Computed values

HfTiSe2Te2 [P2/m] by HSE06+D3(BJ) -> B<sub>0</sub> 38 GPa
ScAuPb [F-43m] by PET-MAD-S 1.6 (machine-learned potential) -> B<sub>0</sub> 82 GPa
Zn5S3SeTe [Imm2] by GGA-PBEsol -> B<sub>0</sub> 69 GPa
Bi1 Hf2 Ir2 Sb1 [No. 115] by DFT-LDA -> B<sub>0</sub> 170 GPa
Ba6 Mg1 Se8 Zn1 [No. 155] by SG4 -> B<sub>0</sub> 38 GPa
F6 Li2 Mo1 Na1 [No. 148] by GGA-PBEsol -> B<sub>0</sub> 55 GPa
Bi1 Br5 I1 In1 Na2 [No. 1] by GGA-PBEsol -> B<sub>0</sub> 16 GPa
B2 YCu by GGA-PBEsol -> B<sub>0</sub> 78 GPa; vs measured: bulk modulus 70.1 GPa (single crystal, from measured single-crystal elastic constants)
C1 N2 Nb6 [No. 149] by PET-OMAD-S (machine-learned potential) -> B<sub>0</sub> 227 GPa
W2Mn3CoGa2 [I4mm] by r²SCAN -> B<sub>0</sub> 245 GPa
TaW2Ti [Imm2] by MACE-MPA-0 (machine-learned potential) -> B<sub>0</sub> 232 GPa
Ga4 Pt1 Ru2 [No. 139] by GGA-PBEsol -> B<sub>0</sub> 179 GPa
Hf3TiGe2 [Fmm2] by HSE -> B<sub>0</sub> 141 GPa
Mn3Si [Pm-3n] by HSE (remark: doubtful) -> B<sub>0</sub> 66 GPa
Al2 As1 In3 Sb4 [No. 160] by GGA-PBEsol -> B<sub>0</sub> 49 GPa
Ba1 Eu1 Ge6 Ir2 [No. 38] by r²SCAN -> B<sub>0</sub> 95 GPa
Cu1 Ir2 Mg6 [No. 164] by GGA-PBEsol -> B<sub>0</sub> 87 GPa
Ag2 As2 Ca1 La1 [No. 164] by GGA-PBEsol -> B<sub>0</sub> 68 GPa
As1 Li2 O4 Tl1 [No. 121] by MACE-MPA-0 (machine-learned potential) -> B<sub>0</sub> 53 GPa
Cu1 Pt2 Y2 [No. 71] by PET-OMat-S (machine-learned potential) -> B<sub>0</sub> 109 GPa
Nb1 V4 Zr1 [No. 216] by GGA-PBEsol -> B<sub>0</sub> 174 GPa
N2 P1 Rb1 [No. 227] by r²SCAN -> B<sub>0</sub> 186 GPa
Ga1 In2 Lu1 O6 [No. 187] by GGA-PBEsol -> B<sub>0</sub> 164 GPa
H1 S2 Ta1 [No. 160] by DFT-LDA -> B<sub>0</sub> 61 GPa
Ge3 Si1 V1 W1 [No. 38] by PET-OMat-S (machine-learned potential) -> B<sub>0</sub> 154 GPa
In1 N4 Sc1 Y2 [No. 25] by GGA-PBEsol -> B<sub>0</sub> 180 GPa
WMo2AlN4 [P3m1] by PET-OMAD-S (machine-learned potential) -> B<sub>0</sub> 248 GPa
Al1 Cu1 Mg1 [No. 74] by GGA-PBEsol -> B<sub>0</sub> 89 GPa
Au1 Pt1 Sr8 [No. 12] by GGA-PBEsol -> B<sub>0</sub> 15 GPa
GaAl3N3P [Cm] by GGA-PBEsol -> B<sub>0</sub> 144 GPa
Sr4TeSe3 [Pmmm] by MACE-MPA-0 (machine-learned potential) -> B<sub>0</sub> 38 GPa
Ag1 Cu1 Pt1 Zn1 [No. 99] by PET-MAD-S 1.6 (machine-learned potential) -> B<sub>0</sub> 127 GPa